DFT results

InAl3AsSb3 (No. 160) by r2SCAN (remark: doubtful) → lattice thermal conductivity along the c axis at 300 K 8.440 W/(m K)
Be4Zn4S5Se3 (No. 156) by PBEsol (remark: doubtful) → lattice thermal conductivity along the c axis at 300 K 9.704 W/(m K)
PbSnO3 (No. 148) by r2SCAN (remark: doubtful: two programs disagree under PBEsol) → lattice thermal conductivity along the c axis at 300 K 1.139 W/(m K)
GaAl2N3 (No. 139) by PBEsol (remark: doubtful) → lattice thermal conductivity along the c axis at 300 K 20.07 W/(m K)
2H-SnS2 by rev-vdW-DF2 (remark: doubtful: two programs disagree under rev-vdW-DF2) → lattice thermal conductivity along the c axis at 300 K 2.148 W/(m K) [experiment: SnS2 (P-3m1): thermal conductivity = 3.45 W/(m K) (nanostructure, 16 nm, in the basal plane, 295 K, microfabricated thermoelectric measurement platform)]
MgCd2HgSe4 (I-42m) by r2SCAN (remark: doubtful: two programs disagree under PBEsol) → lattice thermal conductivity along the c axis at 300 K 1.872 W/(m K)
CuAu-ordered AlGaN2 (P-4m2), 1 + 1 superlattice by r2SCAN (remark: doubtful: two programs disagree under PBEsol) → lattice thermal conductivity along the c axis at 300 K 119.7 W/(m K)
MgI2 (R-3m) by r2SCAN+D3(BJ) (remark: doubtful) → lattice thermal conductivity along the c axis at 300 K 0.574 W/(m K)
GaAl4N5 (No. 82) by PBEsol (remark: doubtful) → lattice thermal conductivity along the c axis at 300 K 88.16 W/(m K)
Mg2HgZnS4 (No. 156) by r2SCAN (remark: doubtful) → lattice thermal conductivity along the c axis at 300 K 1.131 W/(m K)
GaAl3B2P6 (No. 156) by r2SCAN (remark: doubtful) → lattice thermal conductivity along the c axis at 300 K 15.33 W/(m K)
keutschite (AgCu2AsS4) by r2SCAN (remark: doubtful) → lattice thermal conductivity along the c axis at 300 K 1.187 W/(m K)
HgZn7S6Te2 (No. 156), (0001)-plane biaxial strain: +1% by r2SCAN (remark: doubtful) → lattice thermal conductivity along the c axis at 300 K 1.665 W/(m K)
In3GaAsBi3 (No. 160) by PBEsol (remark: doubtful; metallic, and in good metals electrons carry most of the heat; the lattice part leaves out scattering by electrons, so may be too high) → lattice thermal conductivity along the c axis at 300 K 1.617 W/(m K)
chalcopyrite AgInTe2 by PBEsol (remark: doubtful) → lattice thermal conductivity along the c axis at 300 K 3.030 W/(m K) [experiment: thermal conductivity = 1.57 W/(m K) (polycrystal, 295 K, less the electrons' part, laser flash)]
Y2CN2O2 (No. 164) by PBEsol (remark: doubtful: two programs disagree under PBEsol) → lattice thermal conductivity along the c axis at 300 K 6.807 W/(m K)